At the HSE06 level, Lu$_2$Mg$_3$O$_6$ (Fddd) shows a theoretical direct gap E$_g$^dir of 5.81 eV.

At the HSE06 level, Ce$_3$Ni$_3$Sb$_4$ (I$\bar{4}$3d) shows a theoretical direct gap E$_g$^dir of 0.89 eV.

At the HSE06+D3 level, Sn$_3$SbI$_5$Cl$_4$ (P$\bar{1}$) shows a theoretical direct gap E$_g$^dir of 2.95 eV, a theoretical band gap with SOC of 2.72 eV, a density ρ of 4.39 g/cm^3 and a formation energy with respect to competing phases of 60 meV atom⁻¹.

At the HSE06 level, TiSnBO$_3$N (P3) shows a theoretical direct gap E$_g$^dir of 2.96 eV and a theoretical band gap with SOC of 2.49 eV.

At the HSE06 level, IrSbS3 (Pnma) shows a theoretical direct gap E$_g$^dir of 1.81 eV.

According to HSE06, Y$_6$WO$_{12}$ (R$\bar{3}$) has a theoretical direct gap E$_g$^dir of 4.77 eV, a theoretical band gap with SOC of 4.61 eV, a density ρ of 5.92 g/cm^3 and a formation energy with respect to competing phases of -14 meV atom⁻¹. Experiment gives Y6WO12 (Fm-3m) a density of 6000 kg/m³, or 6 g/cm³.

At the HSE06 level, K3Cu3Mo2S7 (P21) shows a theoretical direct gap E$_g$^dir of 0.25 eV.

According to HSE06, ScP2O2N3 (P21/c) has a theoretical direct gap E$_g$^dir of 4.78 eV.

At the HSE06 level, MgGa2SnN4 (Pc) shows a theoretical direct gap E$_g$^dir of 2.58 eV, a theoretical band gap with SOC of 2.58 eV, a density ρ of 5.61 g/cm^3 and a formation energy with respect to competing phases of 13 meV atom⁻¹.

According to r²SCAN, K$_3$PtO$_4$ (I4/mmm) has a theoretical direct gap E$_g$^dir of 0.99 eV.

According to r²SCAN, Nb4WO13 (P1) has a theoretical direct gap E$_g$^dir of 3.07 eV.

At the HSEsol level, Sr$_4$BiSe$_2$I (I4/mmm) shows a theoretical direct gap E$_g$^dir of 1.51 eV, a density ρ of 5.13 g/cm^3 and a formation energy with respect to competing phases of 78 meV atom⁻¹.

At the HSE06 level, NaTa(BO3)2 (R-3) shows a theoretical direct gap E$_g$^dir of 6.03 eV.

According to HSE06, TiAlAc2O5N (I4mm) has a theoretical direct gap E$_g$^dir of 3.95 eV, a theoretical band gap with SOC of 3.90 eV, a density ρ of 8.54 g/cm^3 and a formation energy with respect to competing phases of 16 meV atom⁻¹.

According to r2SCAN+U, Ti$_5$W$_7$O$_{20}$(PO$_4$)$_8$ (P$\bar{1}$) has a theoretical direct gap E$_g$^dir of 0.68 eV.

According to HSE06, KYS$_2$ (R$\bar{3}$m) has a theoretical direct gap E$_g$^dir of 4.07 eV and a theoretical band gap with SOC of 3.24 eV. Measurements on KYS2 (R-3m) find a band gap of 4.01 eV (doped, band edge in photoluminescence excitation).

According to HSE06, CaZr2O5 (Cmcm) has a theoretical direct gap E$_g$^dir of 5.98 eV.

At the HSE06 level, Li2InGaTe2Se2 (C2) shows a theoretical direct gap E$_g$^dir of 2.58 eV.

At the HSE06 level, AlTaO$_4$ (I4$_1$md) shows a theoretical direct gap E$_g$^dir of 4.30 eV and a theoretical band gap with SOC of 4.28 eV.

According to HSE06, LiCaAs (Pnma) has a theoretical direct gap E$_g$^dir of 1.80 eV and a theoretical band gap with SOC of 1.73 eV.

At the HSE06 level, TlTaO$_3$ (Pm$\bar{3}$m) shows a theoretical direct gap E$_g$^dir of 1.45 eV and a theoretical band gap with SOC of 1.31 eV.

According to HSE06+D3, Cd$_3$(OH)$_2$Br$_2$Cl$_2$ (R$\bar{3}$m) has a theoretical direct gap E$_g$^dir of 2.28 eV and a density ρ of 4.84 g/cm^3.

According to HSE06, Ca$_2$MgMoO$_6$ (P2$_1$/c) has a theoretical direct gap E$_g$^dir of 4.03 eV and a theoretical band gap with SOC of 3.93 eV.

At the HSE06 level, Ba$_2$Mo$_2$O$_4$(OH)F$_7$ (P$\bar{1}$) shows a theoretical direct gap E$_g$^dir of 5.02 eV and a theoretical band gap with SOC of 4.99 eV.